ilmenite-type magnesium metagermanate by rigid-ion Morse (force field) => average volume per atom 9.9 Å³ per atom; vs observed: volume = 9.67 Å³/atom (diffraction)
rhombohedral RuRh (R-3m), (11-20) plane strained biaxially by -2.25%, remaining dimensions unchanged by PBE (remark: doubtful: the average over energy may be far from the value at the Fermi level itself, and can even change the other way) => density of states within about 0.2 eV of the Fermi energy 1.004 states/eV per atom
tetragonal Y5Ni2Bi (I4/mcm), (001) biaxial strain, ε = +2.4% by PW91 (remark: doubtful: the average over energy may be far from the value at the Fermi level itself, and can even change the other way) => density of states within about 0.4 eV of the Fermi energy 1.018 states/eV per atom
monoclinic ScCu3Ga2O6 (C2/m) by PBEsol (remark: doubtful) => harmonic average of the effective mass of holes over crystal directions 4.213 m_0
trigonal Ag3Bi2SbS6 (P-3m1) by r2SCAN+D3(BJ) (remark: doubtful: it includes the strain energy of another functional's geometry) => ΔHf -0.33 eV/atom
chalcopyrite cadmium germanium arsenide (I-42d) by PBEsol => lowest zone-center optical phonon frequency (negative if imaginary) 42.45 cm⁻¹
tetragonal HfMoC2 (P4/mmm) by r²SCAN => density of states within about 0.2 eV of the Fermi energy 0.381 states/eV per atom, average Fermi velocity 6.992 10⁵ m/s
Cd8S3Te5 (P3m1), -1% uniaxial strain along [0001] by PBE0@PBE => computed minimum vertical band gap 1.510 eV
rhombohedral ordered AlP0.75As0.25 (R3m) by GFN1-xTB (tight binding) => VRH shear modulus G 35.46 GPa, polycrystalline Young's modulus (Hill) 90.83 GPa, elastic constant C11 124.3 GPa, elastic constant C12 45.55 GPa, elastic constant C13 37.31 GPa, elastic constant C33 132.6 GPa
trigonal HfMoN2 (P-3m1), (11-20) biaxial strain, ε = +0.8% by SevenNet-l3i5 (machine-learned potential) => average volume per atom 11.3 Å³ per atom
Sn2HfRuO6 (P4/mmm) by PBEsol => mass density 7.946 g/cc, ⟨dNN⟩ 2.142 Å, lattice parameter along the a axis 3.995 Å, cell parameter along the c axis 8.026 Å, mean distance between the ruthenium site and the 6 closest atoms 1.983 Å
tetragonal MnFe (P4/mmm), (100) plane strained biaxially by -4.5%, remaining dimensions unchanged by MEAM (force field) => lowest zone-center optical phonon frequency (negative if imaginary) 153.4 cm⁻¹